Calculated properties

With DFT-HSE06, we obtain for CaSbF₆ (R3̄, No. 148) a computed band-gap energy of 0.0 eV. With GAM, we obtain for the (100) surface of BaZn2Al5 (Immm) (8.5 Å film) a computed band-gap energy of 0.0 eV. Calculations on the (100) face of barium strontium magnesium arsenide (BaSrMgAs₂) (Cmc2₁, No. 36) (9.0 Å thick film) with HLE16 yield a computed band-gap energy of 1.3 eV. Calculations on a (112̄0)-oriented slab of Sc₂SiS (~7 Å slab cut parallel to {110} of the cubic parent structure, with In occupying the outermost Sc sites) with HSEsol+SOC yield a computed band-gap energy of 0.0 eV. Calculations on hexagonal WO3 (P6/mmm) with HSEsol yield a computed band-gap energy of 1.6 eV. Experiment gives WO3 (hexagonal, P6/mmm) a band gap of 2.74 eV (nanostructure, UV-vis diffuse reflectance). With DFT-PBEsol, we obtain for the (001) face of intermetallic Y₃Sc₂ (C2/c, No. 15) (4.1 Å thick film) a computed band-gap energy of 0.0 eV. Calculations on a (110)-oriented slab of intermetallic ScPtGaAl (thickness ≈ 12 Å, indices referred to the ordered cell, Lu substituted for the outermost Sc) with DFT-HSE06 yield a computed band-gap energy of 0.0 eV. Calculations on strontium telluride (Sr₄Te₃) (R3̄m, No. 166) with N12-SX yield a computed band-gap energy of 0.0 eV. Calculations on the (112̄0) face of Ti₄C₂PSe (P6̄m2, No. 187) (4.8 Å thick film) with SOGGA yield a computed band-gap energy of 0.0 eV. With r2SCAN+D3(BJ), we obtain for Hf2Ti4In3 (C2/m) a computed band-gap energy of 0.0 eV. Calculations on the (110) face of intermetallic NbMo₂Pt (Ama2, No. 40) (10.2 Å thick film) with DFT-PBEsol yield a computed band-gap energy of 0.0 eV. With DFT-PBEsol, we obtain for intermetallic LaAgPb (P6₃mc, No. 186) a computed band-gap energy of 0.0 eV.